Crystal & Symmetry & Case & Method & net spin moment [μB per atom] & experiment \\
\hline
MnCrB$_4$ & #191 & 2 + 2 superlattice & BEEF-vdW & 0.51 & - \\
NiCo3Al2 & P4/mmm & - & r²SCAN-L & 0.41 & - \\
IrRhCo$_8$ & #10 & 1 + 1 superlattice & mBEEF & 1.63 & - \\
TiCoNiAl$_2$ & #7 & 2 + 2 superlattice & r²SCAN & 0.22 & - \\
Cr$_4$CoRh & #51 & 2 + 2 superlattice & LDA+SOC & 0.00 & - \\
MnFeCo$_6$Ga$_4$ & #65 & 1 + 1 superlattice & r²SCAN & 0.95 & - \\
full-Heusler MnFe$_2$Si & - & - & PBEsol+SOC & 0.75 & saturation moment per atom 0.575 μB (saturation magnetization) \\
FeMoCoPt & P4/nmm & 1 + 1 superlattice & LAK & 1.21 & - \\
L10 CoNi & - & 1 + 1 superlattice & GGA-PBEsol & 1.14 & Co0.5Ni0.5 (alloy, Fm-3m): saturation moment per atom 1.14 μB \\
HfVSe$_2$S$_2$ & #156 & 4 + 4 superlattice & rMS-RPBEl & 0.18 & - \\
Sc2Co3Ir3B4 & P6/mmm & 1 + 1 superlattice & mBEEF & 0.13 & - \\
Fe$_2$RbSe$_2$ & #139 & - & HSE & 1.40 & - \\